Simulation summary

With DFT-HSE06, we obtain for a (110)-oriented surface of PbTe (lead telluride) (Fm-3m, cubic) (d_slab = 18.1 Å) a theoretical band gap of 1.08 eV. Experimentally, bulk PbTe (rock salt, Fm-3m) has a band gap of 0.19 eV (4 K, earlier experiment).

With DFT-PBEsol, we obtain for wurtzite MgTe a theoretical band gap of 2.41 eV. Experimentally, it has a band gap of 3.49 eV (β, wurtzite, direct).

Calculations on a (110)-oriented surface of beta-cristobalite SiO2 (I-42d, tetragonal) (d_slab = 10.7 Å) with PBE+D4 yield a theoretical band gap of 4.46 eV. When bulk SiO2 (phase not stated) is measured, the band gap is 8.6 eV.

Calculations on a (110)-oriented surface of Sc-Ag compound ScAg2 (I4/mmm, tetragonal) (d_slab = 12.6 Å) with DFT-r2SCAN yield a theoretical band gap of 0.00 eV.

With DFT-HSE06, we obtain for YScTaNbO8 (P2, monoclinic) a theoretical band gap of 5.31 eV.

With revPBE, we obtain for a (100)-oriented surface of monoclinic AlGaO3 (C2/m, monoclinic) (d_slab = 20.9 Å) a theoretical band gap of 2.74 eV. Experimentally, AlGaO3 (alloy, R-3c) has a band gap of 6.45 eV (film, XPS energy-loss onset).

With PW91, we obtain for a (111)-oriented surface of ordered Ca0.25Sr0.75 (Pm-3m, cubic) (d_slab = 10.2 Å) a theoretical band gap of 0.00 eV.

With DFT (LDA), we obtain for a (11-20)-oriented surface of ordered Cd0.2Zn0.8Se (R3m, rhombohedral) (d_slab = 4.0 Å) a theoretical band gap of 2.29 eV. When Cd0.2Zn0.8Se (alloy, zincblende, F-43m) is measured, the band gap is 2.37 eV (film, 300 K, spectroscopic ellipsometry).

With DFT-PBE, we obtain for a (111) thin film of Nb-Sn compound Nb3Sn (thickness ~7 Å, Zn replacing the outermost Sn atoms) a theoretical band gap of 0.00 eV.

With PBE+D3(BJ), we obtain for the Au-Cu-Sn compound AuCu2Sn (Cmcm, orthorhombic) a theoretical band gap of 0.00 eV.

With GW (G0W0 from PBE), we obtain for thortveitite (Sc2Si2O7) (C2/m, monoclinic) a theoretical band gap of 7.32 eV.

With PBE+D3, we obtain for a (11-20)-oriented surface of ZnGeN2 (R3m, rhombohedral) (d_slab = 6.4 Å) a theoretical band gap of 0.85 eV. Experimentally, bulk ZnGeN2 (orthorhombic, Pna21) has a band gap of 3.3 eV.

Calculations on the (0001) surface of beta-Si3N4 (P63/m) (4.4 Å film) with RPBE yield a theoretical band gap of 1.27 eV. Experimentally, bulk Si3N4 (amorphous) has a band gap of 5.0 eV (approximate value).

Calculations on CsCl-type NiAl with DFT-r2SCAN yield a theoretical band gap of 0.00 eV. When it is measured, the band gap is 0 eV (CsCl structure, metallic, no gap).

Calculations on the (100) surface of Ge4Si (C2/m) (5.7 Å film, hydrogen-capped) with HSE06@PBE yield a theoretical band gap of 2.38 eV. Measurements on bulk Ge0.8Si0.2 (diamond, random alloy, Fd-3m) find a band gap of 0.85 eV (300 K).

Calculations on Pb3Sn2S2Se3 (R-3m, rhombohedral) with HSEsol yield a theoretical band gap of 0.40 eV.

Calculations on a (100)-oriented surface of Ti4CN (Cmmm, orthorhombic) (d_slab = 7.1 Å) with DFT-PBEsol yield a theoretical band gap of 0.00 eV.

Calculations on TaAs (tantalum arsenide) (I41md, tetragonal) with HSEsol (remark: doubtful: the step to a band edge, which was taken from another method's bands, may not hold here) yield a theoretical band gap of 0.00 eV.

With PW91, we obtain for the (001) surface of karrooite (MgTi2O5) (Cmcm) (10.0 Å film) a theoretical band gap of 2.24 eV. Experiment gives bulk MgTi2O5 (Cmcm) a band gap of 3.6 eV (298 K).

Calculations on Na2LiGa3S3Se3 (P31m, trigonal) with DFT-PBE yield a theoretical band gap of 0.98 eV.

With DFT-HSE06, we obtain for a (001)-oriented surface of GeSiN2O (P21, monoclinic) (d_slab = 19.2 Å) a theoretical band gap of 4.28 eV.

With r2SCAN0, we obtain for ordered Sc0.5Al0.5N (R-3m, rhombohedral) a theoretical band gap of 3.02 eV.

Calculations on the (11-20) surface of B2NP (R3m) (5.8 Å film) with DFT-HSE06 yield a theoretical band gap of 2.07 eV.

Calculations on CsRbSnI6 (F-43m) with r2SCANh yield a theoretical band gap of 0.72 eV.

With DFT-PBE, we obtain for a two-dimensional structure of ordered In0.5Al0.5Se a theoretical band gap of 2.05 eV.

Calculations on Sn3PbO4 (tin lead oxide) (I4mm, tetragonal) with HSE06@PBE yield a theoretical band gap of 0.71 eV.

Calculations on a two-dimensional structure of HfSSe with DFT-HSE06 yield a theoretical band gap of 1.42 eV.

Calculations on a (11-20)-oriented surface of ordered GaP0.2As0.8 (R3m, rhombohedral) (d_slab = 6.0 Å) with DFT (LDA) yield a theoretical band gap of 0.36 eV. As measured, GaP0.2As0.8 (alloy, F-43m) has a band gap of 1.67 eV (polycrystal, 1e+17 carriers per cm³, 300 K, direct, electroreflectance).

Calculations on a (11-20)-oriented surface of AgBiS2 (silver bismuth sulfide) (R-3m, rhombohedral) (d_slab = 8.1 Å) with PW91 yield a theoretical band gap of 0.99 eV. In the lab, bulk AgBiS2 (phase not stated) shows a band gap of 0.9 eV (reflectivity).

Calculations on a (101)-oriented surface of Mn2B (manganese boride) (I4/mcm, tetragonal) (d_slab = 4.8 Å) with DFT-PBE (remark: doubtful) yield a theoretical band gap of 0.00 eV. In the lab, bulk Mn2B (phase not stated) shows a band gap of 0 eV (a metal, no gap).

Calculations on a (001) thin film of Ba2SnO4 (barium tin oxide) (slab thickness of about 13 Å) with rev-vdW-DF2 yield a theoretical band gap of 2.28 eV.

Calculations on ordered Zr0.5Ti0.5Se0.5S1.5 (Amm2, orthorhombic) with DFT-PBE yield a theoretical band gap of 0.00 eV.